Computed values

1. CaYPdAu in F-43m: DFT (r2SCAN) cell volume per atom 22.1 Å3/atom
2. Rb3P2Br9 in P-3m1: r2SCAN+rVV10 cell volume per atom 30.8 Å3/atom
3. Mg14SnBi in Amm2: DFT (r2SCAN) cell volume per atom 23.2 Å3/atom
4. Ca2Au2SbAs in P3m1: DFT (r2SCAN) cell volume per atom 23.9 Å3/atom
5. K3Au3Sb2 in R-3m: r2SCAN+rVV10 cell volume per atom 29.4 Å3/atom [observed: volume = 29.83 Å³/atom (diffraction)]
6. TiZnAl in Imma: DFT (r2SCAN) cell volume per atom 15.2 Å3/atom
7. CaAg2GeS4 in I222: DFT (r2SCAN) cell volume per atom 21.9 Å3/atom
8. Ba3PuTe4 in Cmmm: r2SCAN+rVV10 cell volume per atom 40.1 Å3/atom
9. K2FeNp3O12 in C2/m: DFT (r2SCAN) cell volume per atom 17.1 Å3/atom
10. CsKCo2Cl8 in P-1: r2SCAN+U+rVV10 cell volume per atom 29.6 Å3/atom
11. PdC8O2N2H10I2 in P-1: r2SCAN+rVV10 cell volume per atom 12.7 Å3/atom [observed: volume = 13.64 Å³/atom (293 K, diffraction)]
12. C6H5ClN2O2 in P-1: r2SCAN+rVV10 cell volume per atom 10.2 Å3/atom [observed: volume = 11.07 Å³/atom (295 K, diffraction)]
13. ScAu8Al2 in C2/m: DFT (r2SCAN) cell volume per atom 17.1 Å3/atom
14. YPtSi2 in Cmcm: DFT (r2SCAN) cell volume per atom 18.1 Å3/atom
15. Mn2NbV3O12 in C2/m: r2SCAN+U cell volume per atom 11.6 Å3/atom
16. KEu(SO4)2 in P-1: DFT (r2SCAN) cell volume per atom 13.7 Å3/atom